First-principles data

crystal	symmetry	system	theory	remark	result	expt.
ZrSn3S8	P2/m	sheet, 2 layers	MACE-MPA-0+D3(BJ) (machine-learned potential)	-	energy of cleavage 0.38 J/m2	-
Ga5PAs4	#160	(11-20) surface, t_film = 8.1 Å	HSE06+D3(BJ)	-	ionization potential 5.46 eV	-
Hf5Zr	#187	hafnium-site tungsten (site 2 of 3), 1 out of 20	DFT-PBEsol	-	DOS near EF (about ±0.4 eV) 1.020 states/eV per atom	-
Pt2SSe3	Pm	-	rev-vdW-DF2	-	mean interlayer d-spacing 4.968 Å	-
Ag3SBr	R3	-	DFT-r2SCAN	-	lattice constant a 6.764 Å; cell parameter along the c axis 8.466 Å	-
Mo4SSe3Te4	P3m1	As substituting for Te (site 4 of 4), 1 in 12	DFT-r2SCAN	doubtful: it includes the strain energy of another functional's geometry	energy of substitution 0.58 eV	-
Nb2SC MAX phase	-	carbon-site nitrogen, 1 out of 8	DFT-PBE	doubtful: it includes the strain energy of another functional's geometry	energy of substitution -0.20 eV	-
HfNbNO3	#4	(100) surface, t_film = 5.0 Å	PET-OMat-S (machine-learned potential)	-	surface energy per unit area 1.04 J/m2	-
LiGe2N3	#36	neutral germanium-site vacancy, simulation box of 36 atoms	DFT-PBEsol	-	theoretical largest spacing between adjacent energy levels near the Fermi level 1.888 eV; theoretical energy gap between occupied and unoccupied states 0.092 eV	undoped LiGe2N3 (Cmc21): band gap = 4.16 eV
MnP (manganese monophosphide)	#62	(100) surface, t_film = 10.3 Å	DFT-PBEsol	-	total magnetic moment per atom 0.77 μB per atom	-
Na7LiB4O10	#1	-	DFT-r2SCAN	doubtful: it includes the strain energy of another functional's geometry	formation energy per atom -2.26 eV/atom	-
HgBa2CuO4	P4/mmm	neutral Cu-on-Hg antisite, 32-atom cell	DFT-PBEsol	doubtful	DOS near EF (about ±0.4 eV) 0.231 states/eV per atom	-
ScAgP2S6	#163	sheet, 1-layer slab	r²SCAN+D3(BJ)	-	directionally averaged hole effective mass (harmonic mean) 3.954 m₀	-
InTaS2Se2	#14	(001) surface, t_film = 6.3 Å	rev-vdW-DF2	doubtful: it includes the strain energy of another functional's geometry	surface energy per unit area 0.40 J/m2	-
BiSb3Se2Te4	-	Ti substituting for Sb (site 2 of 3) in a sheet, 1 in 6	SCAN	doubtful	electron affinity 4.53 eV	-
HfSSe	#187	neutral sulfur-site vacancy, 24 atoms per supercell, pure elements as reference	PET-MAD-S 1.6 (machine-learned potential)	doubtful: it includes the strain energy of another functional's geometry	defect formation energy 2.31 eV	-
GaAlO3	#148	-	DFT-r2SCAN	-	theoretical largest spacing between adjacent energy levels near the Fermi level 4.976 eV; theoretical energy gap between occupied and unoccupied states 4.976 eV	GaAlO3 (alloy, R-3c): band gap = 6.45 eV (film, XPS energy-loss onset)
InSe (indium(II) selenide)	-	sheet	HSE03	-	theoretical bandgap 2.20 eV	-
CaFCl	#194	(11-20) surface, t_film = 5.9 Å	HSE06@PBE	-	theoretical direct band gap 6.404 eV	-
γ-Ir2Zn11	-	-	PW91	doubtful	DOS near EF (about ±0.4 eV) 0.320 states/eV per atom	-
ZrGe3Si2N8	#166	neutral silicon-site vacancy, 28 atoms per supercell, pure elements as reference	DFT-r2SCAN	doubtful: it includes the strain energy of another functional's geometry	defect formation energy 10.29 eV	-
Cd2SSe	#156	neutral sulfur self-interstitial, simulation box of 36 atoms	DFT-PBEsol	-	theoretical largest spacing between adjacent energy levels near the Fermi level 0.596 eV; theoretical energy gap between occupied and unoccupied states 0.596 eV	-
Li2LuIn	#225	-	rev-vdW-DF2	-	DOS near EF (about ±0.2 eV) 0.222 states/eV per atom; average band velocity magnitude at EF 3.957 10⁵ m/s	-
2H-PbI2	P-3m1	sheet, 4 layers	RPBE	-	theoretical bandgap 2.44 eV	bulk PbI2 (P-3m1): band gap = 2.3 eV